Task: estimate the PBEsol result for ordered CdS0.25Se0.5Te0.25 in I-4m2.
Answer: enthalpy of formation -0.39 eV per atom

Q: What does r2SCAN give for PdZn8 in I4/mmm (on the lattice of PdAu8)?
A: The average DOS within approximately ±0.2 eV of the Fermi level is 0.373 states/eV per atom.

Task: estimate the PBEsol+SOC result for Eu2Pt in Fm-3m.
Answer: net spin moment 4.62 Bohr magnetons per atom

When unstrained Ru (P63/mmc) is measured, the volume is 13.55 Å³/atom (diffraction).
Task: estimate the MS-PBEl result for hcp ruthenium metal (-0.8% biaxial strain parallel to (0001)).
Answer: mean atomic volume 13.3 A^3/atom

Task: estimate the PBEsol result for cesium tetrabromomanganate(II) in I4/mmm (remark: not the ground state; without LO-TO splitting).
Answer: highest Γ-point phonon frequency 161 cm-1

Task: estimate the PBEsol result for Fe2Au5Si in Pbam (remark: not the ground state).
Answer: average DOS within approximately ±0.4 eV of the Fermi level 0.913 states/eV per atom, spin polarization near the Fermi level -65.99 % and largest single-site spin moment (m_max) 2.947 Bohr magnetons

Q: What does r2SCAN give for In3GaTe3Se in Cm (-1.5% uniaxial strain along [010])?
A: The d_max from Se to its first coordination shell is 2.987 angstrom and the average lateral strain is 0.510 %.

Q: What does RPA@r2SCAN give for SrHOF in P63mc?
A: The enthalpy of formation is -2.74 eV per atom.

Task: estimate the PBEsol result for Zn3Al2O6 in R3m.
Answer: orientationally averaged effective hole mass (harmonic average) 1.268 m_0

Task: estimate the HSE06 result for Ti6N6TeS2 in P-31m.
Answer: mean atomic volume 12.6 A^3/atom

Task: estimate the r2SCAN result for NiPd2Fe in P4/mmm (+1% biaxial strain in the (001) plane).
Answer: mean atomic volume 13.4 A^3/atom

Task: estimate the MACE-MPA-0 (machine-learned potential) result for Pt3Tl2SeS in R3m (remark: doubtful: it relaxed to a cell whose proportions differ from the given one's by over 8%).
Answer: lowest zone-center optical phonon frequency (negative if imaginary) -26.27 cm-1

Task: estimate the rev-vdW-DF2 result for Zn2SnGeS6 in R3.
Answer: mean atomic volume 20.4 A^3/atom

Task: estimate the TM result for WSn2S4Se2 in P-1 (C2/m order).
Answer: average DOS within approximately ±0.4 eV of the Fermi level 0.422 states/eV per atom

Q: What does SevenNet-l3i5 (machine-learned potential) give for LiCo3C in Pm-3m?
A: The incompressibility is 167 GPa.

Task: estimate the HSEsol result for Sc2Rh4ZnAl in R-3m (in the unit cell of Sc2Rh4ZnSn).
Answer: theoretical band-gap energy 0.00 eV

Q: What does PBEsol give for AcFeO6I in P312 (remark: doubtful)?
A: The electron band mass is 1.70 m_0.

Task: estimate the PBEsol result for Co8Pt in I4/mmm (+1% uniaxial strain along [110]).
Answer: mean atomic volume 11.0 A^3/atom

Task: estimate the MS-PBEl result for WMo2Te6 in C2/m.
Answer: average DOS within approximately ±0.2 eV of the Fermi level 0.546 states/eV per atom

Q: What does PET-MAD-S 1.6 (machine-learned potential) give for wurtzstannite copper cadmium germanium sulfide (-1% biaxial strain parallel to (010))?
A: The energy difference ΔE with respect to the unstrained lattice is 1.388 meV per atom and the mean in-plane stress σ∥ (positive = tensile) is -1.148 GPa.

Q: What does PBEsol give for ordered Na0.5Li0.5NbS2 in P-3m1?
A: The theoretical min. direct gap is 1.510 eV.

Q: What does GFN1-xTB (tight binding) give for ordered PbS0.2Te0.4Se0.4 in Imm2 (ε_[010] = +1.5%, uniaxial)?
A: The mean atomic volume is 27.6 A^3/atom.

In the lab, Ta (P-421m) shows a volume of 18.41 Å³/atom (diffraction).
Q: What does PBEsol give for fcc tantalum metal?
A: The mean atomic volume is 18.2 A^3/atom.

Task: estimate the r2SCAN result for SrO4 in C2/c (+1.2% shear strain between [100] and [010]).
Answer: avg. NN distance rNN 1.583 angstrom, shortest Sr nearest-neighbour distance 2.569 angstrom and d_max from Sr to its first coordination shell 2.961 angstrom